Within r2SCAN meta-GGA, VLa2LiO6 in No. 2 is found to have a high-frequency dielectric constant of 3.91, a phonon contribution to the static permittivity of 10.7, an index of refraction (n) of 1.98, a Δn of 0.067, a below-bandgap Fresnel reflectance of 0.108 and an α_e of 16.4 Å³ per formula unit. Within r2SCAN and r2SCAN+rVV10, Hg3Te2Cl2 in No. 199 is found to have a high-frequency dielectric constant of 6.83, a phonon contribution to the static permittivity of 13.8, an index of refraction (n) of 2.61, a Δn of 0.000, a below-bandgap Fresnel reflectance of 0.199 and an α_e of 31.8 Å³ per formula unit. As measured, it has a refractive index of 2.68 (at 700 nm, measured dispersion). anti-Ruddlesden-Popper Ba4Sb2O was studied in r2SCAN and r2SCAN+rVV10 (remark: has imaginary modes), where its high-frequency dielectric constant equals 8.00, its index of refraction (n) equals 2.83, its Δn equals 0.123, its below-bandgap Fresnel reflectance equals 0.228, its α_e equals 42.0 Å³ per formula unit and its frequency of the highest polar LO mode equals 260 cm^-1. Within r2SCAN+U+rVV10 and HSE06, Ta2MnF12 in No. 2 is found to have a high-frequency dielectric constant of 2.22, a phonon contribution to the static permittivity of 3.65, an index of refraction (n) of 1.49, a Δn of 0.009, a below-bandgap Fresnel reflectance of 0.039 and an α_e of 14.1 Å³ per formula unit.